Calculated properties

At the EAM (force field) level, Ag5Pd3 in No. 139 shows a K0 of 131 GPa. At the PBE level, CdCe2PbPt2 in No. 8 (under biaxial strain of +4.5% in the (001) plane, other dimensions fixed) shows a net magnetic moment μ of 0.26 Bohr magnetons per atom. According to PBE, ordered Ge0.125Si0.875C in No. 156 (-2.25% [0001] uniaxial strain, lateral dimensions fixed) has an electron band mass of 0.34 mₑ. According to PBEsol, CP4Zr4 in No. 139 (biaxially strained by +1.5% in the (001) plane) has a cell parameter a of 4.654 Å, a cell parameter along the c axis of 19.80 Å, a volumetric mass density of 3.877 g cm⁻³, an average nearest-neighbor distance ⟨dNN⟩ of 2.452 Å, a distance from zirconium to the closest atom in its first coordination shell of 2.327 Å and a maximum first-shell bond length around zirconium of 2.525 Å. At the PBEsol level, ThNi5 in P6/mmm (-0.75% biaxial strain in the (0001) plane) shows a net magnetic moment μ of 0.16 Bohr magnetons per atom. According to PBE, ordered Ge0.5Si0.5O2 in No. 65 (-1.6% uniaxial strain parallel to [100]) has an electron band mass of 0.35 mₑ. At the GFN1-xTB (tight binding) level, WMoS4 in C2/m shows an electron band mass of 0.78 mₑ. At the PBE level, AgSSbSe in No. 160 shows a directionally averaged hole effective mass (harmonic mean) of 0.177 mₑ. According to PBE, ordered Hf0.4Zr0.6C in No. 166 (under biaxial strain of +1% in the (10-10) plane, other dimensions fixed) has a near-Fermi-level density of states (DOS, window half-width ≈ 0.2 eV) of 0.151 states/eV per atom, an energy difference ΔE with respect to the unstrained lattice of 4.372 meV atom⁻¹ and an average in-plane stress (σxx + σyy)/2 (tensile > 0) of 5.455 GPa. At the PBE0@PBE level, IMg2P in No. 160 shows a calculated bandgap of 2.58 eV. At the GLLB-SC level, ordered CuI0.25Cl0.75 in No. 215 shows a directionally averaged hole effective mass (harmonic mean) of 0.774 mₑ. According to PBEsol, rhombohedral Al4C3 in R-3m (-1.5% biaxial strain in the (0001) plane) (remark: without LO-TO splitting) has a highest phonon wavenumber at q = 0 (without LO–TO splitting) of 854 cm^-1. Measurements on unstrained Al4C3 (R-3m) find a highest zone-centre phonon of 864.4 cm⁻¹ (powder, Raman). According to r2SCAN, an atomically thin sheet of Sb2SnTe4 (-1.2% equibiaxial in-plane strain) has an ionization potential of 4.86 eV. At the PBEsol level, ordered Hf0.75Ti0.25S2 in No. 121 shows a calculated bandgap of 0.62 eV. At the PBE level, C6Ta5 in No. 193 (in the Ta5N6 lattice) shows an average nearest-neighbor distance ⟨dNN⟩ of 2.163 Å and a mean distance between the carbon site and the 5 closest atoms of 2.174 Å. At the PBEsol level, TaPtSi2 in P4/mmm shows a near-Fermi-level density of states (DOS, window half-width ≈ 0.2 eV) of 0.499 states/eV per atom and a ⟨vF⟩ of 5.438 10⁵ m/s. According to r2SCAN, Si2Th3 in No. 127 (biaxially strained by -1% in the (100) plane) (remark: without LO-TO splitting) has a highest phonon wavenumber at q = 0 (without LO–TO splitting) of 332 cm^-1. According to PBEsol, Al3In3N5P in No. 156 (biaxially strained by +1.5% in the (0001) plane) has an energy difference ΔE with respect to the unstrained lattice of 4.808 meV atom⁻¹ and an average in-plane stress (σxx + σyy)/2 (tensile > 0) of 3.592 GPa. According to GW (G0W0@PBE), ReO3-type O3W has a calculated direct band gap of 2.219 eV. In the lab, O3W (P21/c) shows a smallest direct gap of 3.5 eV (direct optical gap, photoelectrochemical). According to PBE, YGaO3 in P3m1 has a K0 of 70 GPa. At the PET-OMat-S (machine-learned potential) level, C2Cs2Pd in No. 164 (at a pressure of 1 GPa) shows a lowest optical-branch frequency at the BZ center (negative for an imaginary mode) of 26.09 cm^-1. At the PBEsol level, Co3Fe4Pt in No. 65 shows a maximum first-shell bond length around iron of 2.895 Å. At the PET-OMat-S (machine-learned potential) level, HfMnO6Sr2 in No. 87 (remark: without LO-TO splitting) shows a highest phonon wavenumber at q = 0 (without LO–TO splitting) of 772 cm^-1. According to PBE, Mo3S5Se3W in No. 8 (biaxially strained by -1.5% in the (100) plane) has a calculated direct band gap of 1.314 eV.